DFT results

Within DFT (r2SCAN), the (110) surface of half-Heusler MnRhSb (10.6 Å thin film) is found to have a net magnetization of 1.33 μB/atom.

A thin (001)-oriented layer of Fe4Co3 (approx. thickness: 10 Å, orientation: {100} (parent cubic basis), substitution: Mn for outermost Fe) was studied in MS-B86bl, where its net magnetization equals 2.70 μB/atom.

Within DFT (PBEsol), the (101) surface of Ti4NbGa3 (space group I4/mcm) (4.5 Å thin film) is found to have a net magnetization of 0.00 μB/atom.

ErCuPb (space group P63mc) was studied in MS0, where its net magnetization equals 0.97 μB/atom.

Within HSE06+D3(BJ), a sheet of PtV2Se6 (space group C2/m) (2 layers) is found to have a net magnetization of 0.23 μB/atom.

Within DFT (r2SCAN), the (100) surface of Rh4CoNi5 (space group C2/m) (12.8 Å thin film) is found to have a net magnetization of 1.07 μB/atom.

Within DFT (PBEsol), MgY2CrB (space group P4/mmm) is found to have a net magnetization of 0.44 μB/atom.

Within DFT (r2SCAN), Co21Ni2Pt (space group Immm) is found to have a net magnetization of 1.71 μB/atom.

orthorhombic perovskite neodymium scandium oxide was studied in mTASK, where its net magnetization equals 0.60 μB/atom.

Experimentally, Fe0.2Ni0.8 (alloy, Fm-3m) has a saturation moment per atom of 1.06 μB (magnetization below 5 K). Within PBEsol+SOC, FeNi4 (space group I4/m) is found to have a net magnetization of 1.02 μB/atom.

Within HSE12s, the (001) surface of Fe3Pt4Ni2 (space group C2/m) (7.6 Å thin film) is found to have a net magnetization of 1.59 μB/atom.

CoNiInSb (space group Pmma) was studied in AM05, where its net magnetization equals 0.19 μB/atom.

Within DFT (r2SCAN), the (001) surface of HfVO4 (space group P21/c) (4.9 Å thin film) is found to have a net magnetization of 0.17 μB/atom.

The (001) surface of IrCo (space group I41/amd) (7.4 Å thin film) was studied in hybrid DFT (HSE06), where its net magnetization equals 1.29 μB/atom.

Within TASK, ReCr2O6 (space group P42/mnm) is found to have a net magnetization of 0.78 μB/atom.

The (11-20) surface of AgMnSe2 (space group R3m) (5.5 Å thin film) was studied in hybrid DFT (HSE06) (remark: not the ground state), where its net magnetization equals 1.00 μB/atom.